Compound, Space group, Case, Theory, Remark, Result, expt.
MgCd3Te4, P-43m, -, r²SCAN, -, net magnetic moment 0.00 μB per atom, -
Li2PdBr4, Cmce, -, r2SCAN+rVV10, -, volume 22.9 Å³ per atom, -
Fe3HfO8, Immm, -, r²SCAN, -, bulk modulus 163 GPa, -
Li2In2SiS6, Cc, -, r²SCAN, -, volume 22.4 Å³ per atom, "volume 21.87 Å³/atom (296 K, diffraction)"
HfS2, R-3m, -, r2SCAN+rVV10, -, volume 24.5 Å³ per atom, -
Cu7Ge, P-6m2, (20-21) surface, r²SCAN, -, surface energy 1.44 J/m², -
CeNi, Cmcm, -, r2SCAN+rVV10, the magnetic order is undecided, largest atomic moment 0.65 μB; magnetisation 0.24 T; size of the spin polarisation at Fermi level 51 %; lead of parallel spins over the best other order 3.6 meV per magnetic atom, -
Ba3CaPb2O8, Pm, -, DD-r2SCANH with spin-orbit coupling, -, excess of the least direct gap over the band gap by DD-r2SCANH 0.13 eV, -